First-principles data

- Ni2Al (Cmc21), at 5 GPa: MACE-MPA-0 (machine-learned potential) average volume per atom 12 Å3/atom
- Ga4AlP5 (R3m): PET-MAD-S 1.6+D3(BJ) (machine-learned potential) average volume per atom 20 Å3/atom
- YMoO3 (Pnma), +1.2% uniaxial strain along [001]: r²SCAN (remark: not the ground state) average volume per atom 12 Å3/atom
- CaZn2 (Imma): MACE-MPA-0 (machine-learned potential) average volume per atom 21 Å3/atom
- BaTiS3 (P4mm): WC average volume per atom 22 Å3/atom; vs lab value: BaTiS3 (P63/mmc): volume = 22.92 Å³/atom (diffraction)
- Ga3As2Sb (Cm): HSE06 average volume per atom 25 Å3/atom
- ordered AlP0.5As0.5 (P-4m2), at 4 GPa: PET-MAD-S 1.6 (machine-learned potential) average volume per atom 21 Å3/atom
- CsCl-type YZn, at 0.5 GPa: LDA average volume per atom 21 Å3/atom; vs lab value: YZn (Pm-3m) at ambient pressure: volume = 22.56 Å³/atom (diffraction)
- HfTiO4 (I41/amd): PBEsol average volume per atom 12 Å3/atom
- ordered AlP0.625Sb0.375 (Pm), +0.75% biaxial strain in the (010) plane: MACE-MPA-0+D3(BJ) (machine-learned potential) average volume per atom 23 Å3/atom
- TaGe2 (P6222): vdW-DF-C09 average volume per atom 16 Å3/atom; vs lab value: volume = 15.79 Å³/atom (diffraction)
- NiGe2 (I4/mcm): HISS average volume per atom 14 Å3/atom
- TlHfS2Cl (P21/m): LDA average volume per atom 24 Å3/atom
- RhPd3 (I4/mmm): MACE-MPA-0 (machine-learned potential) average volume per atom 15 Å3/atom
- ordered Ge0.75Sn0.25O2 (Pmmm): r2SCAN+rVV10 average volume per atom 10 Å3/atom
- LiSrIrH6 (F-43m): PBEsol average volume per atom 11 Å3/atom